Simulation summary

NdSe2 [P21/c] / HSE06 (remark: 4f levels left out) / calculated Eg 0.43 eV
Ga2ZnO4 [R-3] / r²SCAN / calculated Eg 2.79 eV
Pt2K2Ge [C2221] / r²SCAN / calculated Eg 0.00 eV
CdAsP [P4122] / r²SCAN / calculated Eg 0.83 eV
Ac2Ge2O7 [P21/c] / HSE06 / calculated Eg 5.34 eV
NaMoO2 [P-1] / HSE06 / calculated Eg 1.90 eV
SnIn2CdN4 [Pmn21] / HSE06 / calculated Eg 0.78 eV
Hf4BeB7 [P-6m2] / r²SCAN / calculated Eg 0.00 eV
WMn2ZnN4 [I-4] / HSE06 / calculated Eg 2.38 eV
Be2GeSiN4 [C2221] / HSE06 / calculated Eg 5.86 eV
ScCsTe2 [R-3m] / HSE06 / calculated Eg 1.53 eV
VBaCsO4 [Pnma] / r²SCAN / calculated Eg 4.42 eV
Pt2BeO5 [Cmcm] / HSE06 / calculated Eg 2.88 eV
TaSiP [P4/nmm] / r²SCAN / calculated Eg 0.00 eV
TiLaSrN3 [C2/c] / HSE06 / calculated Eg 2.89 eV
TaSn2Pb4AsO13 [C2] / r2SCANh / calculated Eg 2.45 eV
LuLi3At6 [C2/m] / HSE06 / calculated Eg 3.65 eV
ScSmO3 [Pnma] / DD-r2SCANH (remark: 4f levels left out) / calculated Eg 7.13 eV; vs expt.: ScSmO3 (Pnma): band gap 5.55 eV (film, ellipsometry)
orthorhombic TaBiO4 / r2SCANh / calculated Eg 4.37 eV; vs expt.: TaBiO4 (phase not stated): band gap 2.7 eV
Al2KRbO4 [Pbca] / HSE06 / calculated Eg 5.82 eV
AlTlTe2 [I4/mcm] / r²SCAN / calculated Eg 0.96 eV
MnAs2 [I212121] / r²SCAN / calculated Eg 0.63 eV
PtIrP4 [Pbca] / r²SCAN / calculated Eg 0.86 eV
NiPtS2 [Pmmm] / HSE06 / calculated Eg 1.01 eV